DFT-PBEsol gives Ga5PAs4 (R3m) a directionally averaged hole effective mass (harmonic mean) of 0.097 m₀, a Voigt–Reuss–Hill shear modulus of 45.02 GPa, a Hill Young's modulus E_H of 111.9 GPa, a C11 of 139.8 GPa and a C12 of 42.51 GPa.

DFT-PBE gives a zinc atom occupying an aluminum lattice site (ZnAl) (site 1 of 2) in NbNiAl2 (I-4m2) (1 in 18) a DOS near E_F (about ±0.4 eV) of 0.806 states/eV per atom.

PBE+D3(BJ) predicts that montroydite (HgO) (Pnma) has an a-axis length of 6.716 angstrom, a b of 5.574 angstrom and a lattice parameter c of 3.618 angstrom. Measurements on it find a = 6.612, b = 5.52, c = 3.521 Å (on the paper's own axes).

DFT-PBEsol predicts that a neutral oxygen vacancy (VO) (site 3 of 4) in Be5O4S (R3m) (40-atom cell, from the pure elements) has a formation energy of 7.42 eV.

optB88-vdW predicts that YIrC2 (110) (Amm2) (8.5 Å film) has an ionization potential (IP) of 3.92 eV.

r2SCAN+D3(BJ) gives a sheet of H4MgCdO4 (C2/m) (1 layer) a thickness between the outermost atoms of 4.130 angstrom, an a-axis length of 3.271 angstrom and a b of 5.823 angstrom.

DFT-PBE predicts that RuPt (P4/mmm) (remark: doubtful: it includes the strain energy of another functional's geometry) has a mixing energy relative to Pt and Ru in the Fm-3m structure of 22.97 meV atom⁻¹.

PBEsol+U gives NaCoF4 (Cmmm) a lowest optical phonon frequency at Γ (imaginary shown as negative) of 38.25 cm-1.

DFT (LDA) predicts that a copper atom occupying a magnesium lattice site (CuMg) (site 1 of 2) in MgS (P63mc) (1 in 16) has a net μ_spin per cell of 1.001 μB and a highest spin magnetic moment among all atomic sites of 0.368 μB.

DFT-PBEsol predicts that AlInO3 (10-10) (P63/mmc) (11.3 Å film) has an ionization potential (IP) of 5.63 eV.

DFT-PBEsol predicts that InNbO3 (R3m) has a theoretical VBM–CBM gap of 0.29 eV.

DFT-r2SCAN predicts that a neutral aluminum-on-indium antisite defect (AlIn) in In2GaAlO6 (P-6m2) (30-atom cell) has a theoretical width of the largest electronic gap close to E_F of 2.097 eV and a theoretical ε(lowest unoccupied) − ε(highest occupied) of 2.097 eV.

DFT-PBEsol predicts that an isolated sheet of SnZrO4 has a CBM effective mass of 0.36 m₀.

DFT-HSE06 gives Cd substituting for Zn in Mg2ZnO3 (P-3m1) (1 in 6) a theoretical width of the largest electronic gap close to E_F of 3.751 eV and a theoretical ε(lowest unoccupied) − ε(highest occupied) of 3.751 eV.

DFT-PBE predicts that Pb3S2Se (100) (C2/m) (19.3 Å film) has a specific surface energy of 0.32 J m-2.

optB88-vdW gives 3R-MoS2 (R3m) a theoretical VBM–CBM gap of 0.91 eV.